Calculated properties

crystal & symmetry & case & functional & remark & computed minimum direct band gap [eV] & expt. \\
\hline
Pb2NbO2(SeO3)2Cl & P21 & - & HSEsol & - & 3.80 & - \\
calcite-type FeBO3 & - & - & r²SCAN0 & - & 5.19 & - \\
VMoO5 & P4/n & at the r2SCAN+U+rVV10 geometry & B3LYP & - & 3.32 & optical gap 0.9 eV (direct allowed extrapolation, lower of two edges, photoacoustic spectroscopy) \\
rock-salt SrTe & Fm-3m & geometry: r2SCAN-rVV10 & CAM-B3LYP & - & 6.05 & smallest direct gap 3.6 eV (optical spectroscopy) \\
rhombohedral SbI3 & - & - & B3LYP & it relaxed far from the starting structure & 3.79 & band gap 2.2 eV \\
Cd12Ge17B8O58 & P-4 & - & r²SCANh & - & 3.85 & - \\
laurite (RuS2) & - & - & HSE06+D3 & - & 2.37 & smallest direct gap 1.85 eV \\
VOCl & Pmmn & - & HSE06+D3 & - & 3.08 & band gap 2.0 eV (orthorhombic layered oxyhalide (FeOCl type), optical absorption) \\